First-principles data

Formula, Space group, measured, Method, ΔEf [eV per atom]
inverse spinel magnesium orthotitanate, #74, "Mg2TiO4 (Fd-3m): formation enthalpy = -2164 kJ/mol, or -3.2041 eV/atom (298 K)", r²SCAN, -3.14
orthorhombic NbAg₂RbS₄, #23, -, r2SCAN+rVV10, -0.83
triclinic OsC₂O₂I₂, #2, -, r2SCAN+rVV10, -0.60
monoclinic Bi₄Rh₃, #12, -, r2SCAN+rVV10, -0.18
monoclinic TiHf₅N₆, #12, -, r²SCAN, -1.91
rhombohedral SnSr₃Se₃S, #160, -, r2SCAN+rVV10, -1.92
monoclinic CdCuW₄Ta₄, #12, -, r²SCAN, -0.01
tetragonal LaI₂Cl, #87, -, r²SCAN, -2.11
monoclinic Ta₂Hg₂O₇, #15, -, HSE06, -1.98
orthorhombic InIr₂LaN, #63, -, r²SCAN, -0.50
tetragonal CoMn₃Si₆, #116, -, r²SCAN, -0.16
cubic ZnAg₂Br₂Cl₂, #216, -, r²SCAN, -0.81
hexagonal WZrHfC₃, #186, -, r²SCAN, -0.74
orthorhombic BeCd₂MgS₄, #20, -, HSE06, -1.02
orthorhombic PdNi₃La₂Sb₄, #49, -, r²SCAN, -0.81
orthorhombic VCuNa₂O₄, #31, -, r²SCAN, -2.02
WO3, P4/nmm, WO3 (P21/c): formation enthalpy = -842.9 kJ/mol, r²SCAN, -2.30
AgAu2Al6, P-3m1, -, r²SCAN, -0.32
tetragonal Ir₃ThKSi₂B, #129, -, r2SCAN+rVV10, -0.78
InBS3, R-3c, -, r2SCAN+rVV10, -0.56
trigonal Al₁₁Pd₈, #156, -, r²SCAN, -0.71
Au2Ti4N3, P-3m1, -, r²SCAN, -1.43
tetragonal Th₅SrSb₃, #139, -, r2SCAN+rVV10, -0.77
Fe23B6, Cmmm, -, r²SCAN, -0.14